Formula & Space group & experiment & Method & Result \\
\hline
Ba₂V₂Te₂O₁₁ & P2₁/m & - & r2SCAN0 & a-axis lattice constant 7.502 angstrom; unit-cell edge length b 7.641 angstrom; c-axis lattice parameter 9.598 angstrom; lattice parameter β 93.93 degrees \\
h-YMnO₃ & P6₃cm & a = 6.139, c = 11.407 Å (293 K, diffraction) & DFT-PBE & a-axis lattice constant 6.146 angstrom; c-axis lattice parameter 11.507 angstrom \\
beta-NbPt₃ & - & b = 5.537 Å (on the paper's own axes) & optB88-vdW & a-axis lattice constant 4.935 angstrom; unit-cell edge length b 5.609 angstrom; c-axis lattice parameter 9.409 angstrom; lattice parameter β 100.64 degrees \\
neodymium telluride NdTe₂ & P4/nmm & a = 4.413, c = 9.026 Å (diffraction) & vdW-DF-cx & a-axis lattice constant 4.449 angstrom; c-axis lattice parameter 9.073 angstrom \\
thallium mercury sulfide Tl₂Hg₃S₄ & C2/c & - & rVV10 & a-axis lattice constant 11.804 angstrom; unit-cell edge length b 6.839 angstrom; c-axis lattice parameter 13.320 angstrom; lattice parameter β 115.13 degrees \\
YFe₃ intermetallic & R3̄m & a = 5.133, c = 24.6 Å (PuNi3 type) & B3LYP & a-axis lattice constant 5.297 angstrom; c-axis lattice parameter 24.619 angstrom \\
RbPb2Br5 & I4/mcm & a = 8.445, c = 14.593 Å (tetragonal (NH4)Pb2Br5 type, 300 K, synchrotron X-ray powder diffraction) & DFT-PBEsol & a-axis lattice constant 8.342 angstrom; c-axis lattice parameter 14.637 angstrom \\
Cr₂SiO₄ & Fddd & a = 5.701, b = 9.585, c = 11.165 Å (diffraction, on the paper's own axes) & optB86b-vdW & a-axis lattice constant 5.728 angstrom; unit-cell edge length b 9.569 angstrom; c-axis lattice parameter 11.046 angstrom \\
smithsonite (ZnCO3) & R-3c & a = 4.653, c = 15.025 Å (calcite type (smithsonite), 299 K, X-ray diffraction) & revPBE & a-axis lattice constant 4.747 angstrom; c-axis lattice parameter 15.536 angstrom \\
cerium boride CeB₆ & Pm3̄m & a = 4.141 Å (cubic hexaboride) & r2SCANh & a-axis lattice constant 4.132 angstrom \\
ThCr2Si2-type BaPd₂As₂ & - & a = 4.486, c = 10.315 Å (high-temperature form, ThCr2Si2 type) & vdW-DF3-opt2 & a-axis lattice constant 4.503 angstrom; c-axis lattice parameter 10.406 angstrom \\
rock-salt EuS & Fm3̄m & a = 5.968 Å (rocksalt, 298.15 K) & PBE+D3 & a-axis lattice constant 5.763 angstrom \\